Simulation summary

Task: estimate the the RPA on two polymorphs result for rock-salt magnesium sulphide.
Answer: correction by the RPA to the energy above the start 0.0 meV per atom and energy above the start by the RPA 0.0 meV per atom

Q: What does the RPA on formation and cohesion (on r²SCAN's orbitals) give for GeMoO₄ [P2/c, monoclinic]?
A: The formation energy by the RPA is -1.86 eV per atom and the cohesive energy by the RPA is 5.20 eV per atom.

Task: estimate the HSE06 result for PbCuO₂ [Imma, orthorhombic].
Answer: mean altermagnetic splitting in HSE06 0.053 eV

Task: estimate the r2SCAN result for Co₂MnO₅(OH) [Pmn2₁, orthorhombic].
Answer: shear modulus 146 GPa and Young's modulus 359 GPa

Q: What does r²SCAN+U give for Fe₃H₉S₂O₁₅ [P1, triclinic]?
A: The volume is 9.2 Å³ per atom.

Q: What does LDA give for CuBi [P3, trigonal]?
A: The magnetic moment is 0.00 μB per atom.

Q: What does r²SCAN+rVV10 give for Y₂Rh₃AuHg₂ [Pmmm, orthorhombic]?
A: The energy above competing phases is -2 meV/atom, the cohesive energy is 4.55 eV/atom and the states at Fermi level is 0.16 per eV per atom.

Q: What does HSE06 give for cuprous ferrite (CuFeO₂) [P4₁2₁2, tetragonal]?
A: The formation energy is -1.20 eV per atom.
In experiments on CuFeO2 (hexagonal), the formation enthalpy is -513 kJ/mol (298 K).

Task: estimate the r²SCAN+rVV10 result for a Cu₂FeAlTe₄(100) slab [P4̄m2, tetragonal].
Answer: surface energy 0.48 J/m²

Task: estimate the r²SCAN+U result for Ca3Cu4O7 [Cmmm].
Answer: bulk modulus 130 GPa

Q: What does r²SCAN+U+rVV10 give for PbMnZrO₅ [R3, rhombohedral]?
A: The density is 7.37 g/cm³ and the energy above competing phases is 61 meV/atom.

Q: What does r2SCAN give for LiY [Fd-3m]?
A: The formation energy is 0.34 eV per atom.

Q: What does r2SCAN give for Ag₂CuF₆ [Pnnn, orthorhombic] (remark: the magnetic order is undecided)?
A: The magnetic moment is 0.12 μB per atom.

Q: What does r²SCAN+U give for Li4Pb3Ni3Nb2O16 [P1]?
A: The largest atomic moment is 1.68 μB, the magnetisation is 0.00 T and the lead of parallel spins over the best other order is -2 meV per magnetic atom.

Task: estimate the r2SCAN result for germanium monoselenide (GeSe) [P2₁3, cubic].
Answer: bulk modulus 15 GPa
Experimentally, GeSe (Pnma) has a bulk modulus of 37.9 GPa.

Task: estimate the r2SCAN result for GdTe2 [P4/nmm].
Answer: bulk modulus 61 GPa